MnBa2S3 [Pnma, #62] was studied in r²SCAN, where its AFM–PM transition temperature TN equals 25 K. In the lab, it shows a Néel temperature of 21.1 K (the upper of two magnetic transitions, from susceptibility and heat capacity, on a single crystal).
Within r²SCAN, AgCrTi [P4/nmm, #129] (remark: The state that began with all its spins parallel has lost its moments, and lies 211 meV per spin above this order in r2SCAN, which is far less than parallel spins do in the model. So its spins don't follow the model, and none of these values can be relied on) is found to have an AFM–PM transition temperature TN of 1860 K, a T_MFA of 3130 K, a Weiss temperature of -1970 K, a width of the magnon spectrum of 1330 meV, a maximum spin-wave velocity of 280 km/s and a slowest spin-wave velocity vsw of 160 km/s.
Mn2ZrHf3 [P4/mmm, #123] was studied in r²SCAN, where its AFM–PM transition temperature TN equals 928 K, its T_MFA equals 1160 K, its Weiss temperature equals 810 K and its slowest spin-wave velocity vsw equals 23 km/s.
Within r²SCAN, MnSrLi3N3 [R-3, #148] is found to have an AFM–PM transition temperature TN of 29 K, a T_MFA of 377 K, a Weiss temperature of -382 K, a width of the magnon spectrum of 36 meV and a slowest spin-wave velocity vsw of 3.3 km/s.
Within r²SCAN, W2AlMnO8 [P-1, #2] is found to have an AFM–PM transition temperature TN of 97 K and a slowest spin-wave velocity vsw of 1.4 km/s.
Al12Fe [Im-3, #204] was studied in r²SCAN, where its AFM–PM transition temperature TN equals 410 K, its T_MFA equals 458 K, its Weiss temperature equals -237 K and its width of the magnon spectrum equals 292 meV.
IrCr4Mo [F-43m, #216] was studied in r²SCAN (remark: The state that began with all its spins parallel has lost its moments, and lies 1.9 meV per spin above this order in r2SCAN, which is far less than parallel spins do in the model. So its spins don't follow the model, and none of these values can be relied on), where its AFM–PM transition temperature TN equals 55 K, its T_MFA equals 115 K and its Weiss temperature equals -210 K.
Within r²SCAN, CrHfGe [Pnma, #62] is found to have an AFM–PM transition temperature TN of 1000 K, a maximum spin-wave velocity of 98 km/s and a slowest spin-wave velocity vsw of 79 km/s.